Computed values

PtZnPb2O6 [R3, No. 146], ordered R3 structure with 47% unlike-atom pairs | DFT (PBEsol) | mean atomic volume 13.8 Å^3/atom
Cu3In2 [Fddd] | SevenNet-l3i5 (machine-learned potential) | mean atomic volume 16.7 Å^3/atom
La2Fe2O3S2 [I4/mmm, No. 139], without spin polarization | DFT (PBEsol) | mean atomic volume 14.1 Å^3/atom
Li4Zn3 [I4/mmm, No. 139] | r2SCAN meta-GGA | mean atomic volume 15.3 Å^3/atom
SrCa3Ge6 [Pm, No. 6] | PET-OMat-S (machine-learned potential) | mean atomic volume 29.0 Å^3/atom
silver oxide (Ag2O) [Pnma, No. 62] | optB88-vdW | mean atomic volume 14.9 Å^3/atom; vs measured: Ag2O (Pn-3m): volume = 17.98 Å³/atom (diffraction)
Ti5WCo4 [P4/mmm] | EAM (force field) | mean atomic volume 14.8 Å^3/atom
Ti2Nb2CN [P3m1, No. 156] | OFR2 | mean atomic volume 13.2 Å^3/atom